First-principles data

Formula  Symmetry  Case  measured  Functional  Remark  Result
Ga$_2$NP  Pmc2$_1$  -  -  PET-MAD-S 1.6 (machine-learned potential)  -  V/N 15.4 Å3/atom
InAl$_2$PAs$_2$  Imm2  -  -  PBE+D4  -  conduction-band effective mass 0.09 m₀
Au$_2$CuInSn$_4$  Pmn2$_1$  at 0.5 GPa  -  r2SCAN  -  a 4.453 angstrom; lattice constant b 10.83 angstrom; c-axis length 7.758 angstrom; crystal density 9.292 g/cm³; average nearest-neighbour interatomic distance 2.744 angstrom
Ga3P2As  P3m1  -1.6% biaxial strain in the (0001) plane  -  CHGNet 0.3.0+D3(BJ) (machine-learned potential)  -  V/N 20.6 Å3/atom
cubic barium plumbate  -  -  -  PBEsol  -  heat of formation -1.76 eV per atom
tetragonal La$_2$CoO$_4$  I4/mmm  -  -  PBEsol  -  magnetic moment 0.27 μB per atom
Ba2BiTaO6  P4/mmm  on the lattice of Sr2BiTaO6  Ba2BiTaO6 (R-3): band gap 3.2 eV (film, 40 nm, optical absorption)  vdW-DF2  -  computed E$_g$ 0.00 eV
Ga$_2$Al$_2$PSb$_3$  Pm  +2.25% isotropic strain within the (001) plane  -  MACE-MPA-0+D3(BJ) (machine-learned potential)  -  V/N 27.2 Å3/atom
lead selenite  P2$_1$/m  +0.8% isotropic strain within the (001) plane  unstrained PbSeO3 (P21/m): volume 15.93 Å³/atom (diffraction)  rVV10  -  V/N 16.5 Å3/atom
ordered Sc$_{0.5}$In$_{0.5}$N  R-3m  +2% isotropic strain within the (0001) plane  -  PET-OMAD-S (machine-learned potential)  -  strain energy 11.79 meV per atom; average of the two in-plane principal stresses (tension taken as positive) 7.852 GPa
β-quartz silicon dioxide  -  uniaxially strained by +0.5% along [0001]  unstrained SiO2 (phase not stated): band gap 9.0 eV (indirect)  GLLB-SC  -  computed E$_g$ 9.58 eV
CuGaI$_4$  I-4  +1.5% isotropic strain within the (001) plane  -  PET-OMAD-S (machine-learned potential)  -  strain energy 0.324 meV per atom; average of the two in-plane principal stresses (tension taken as positive) 0.087 GPa
FeCo2Ni3  P2/m  +1.5% biaxial strain in the (001) plane  -  EAM (force field)  -  V/N 11.3 Å3/atom
Pb3HfTi2O9  Cmmm  at 8 GPa  -  SCAN  -  computed E$_g$ 2.43 eV
ordered CdS$_{0.5}$Te$_{0.5}$  P-4m2  -  -  PET-OMat-S (machine-learned potential)  -  V/N 31.0 Å3/atom
PtIr2Al6  Pmmm  +1% biaxial strain in the (001) plane  -  r2SCAN  -  density of electronic states g(E) within roughly 0.2 eV on either side of the Fermi level 0.381 states/eV per atom
Ca$_2$ZrSnO$_6$  R3m  -  -  PBEsol  -  heat of formation -2.77 eV per atom
Re$_3$C  Cmcm  using the Re$_3$B cell parameters  -  PBEsol  -  density of electronic states g(E) within roughly 0.2 eV on either side of the Fermi level 0.445 states/eV per atom
LuY2Ni3Sb3  P3m1  -  -  PBE  doubtful: the gap is so narrow that the bands may be inverted  orientationally averaged effective hole mass (harmonic average) 0.229 m₀
K2CuSbCl6  Fm-3m  -  -  rev-vdW-DF2  -  computed smallest direct gap 1.553 eV
AgSi3  P63/mmc  -  -  MACE-MPA-0 (machine-learned potential)  without LO-TO splitting  highest-frequency Γ mode without LO–TO splitting 200 cm⁻¹
TiSiO4  F-43m  -  -  HSE06  -  computed E$_g$ 5.91 eV
Zn2Sn3O8  P63mc  -1% biaxial strain in the (0001) plane  -  HSE06@PBE  -  computed smallest direct gap 3.370 eV
W4Se5Te3  P3m1  +1.5% biaxial strain in the (0001) plane  -  PET-MAD-S 1.6+D3(BJ) (machine-learned potential)  -  strain energy 5.403 meV per atom; average of the two in-plane principal stresses (tension taken as positive) 2.512 GPa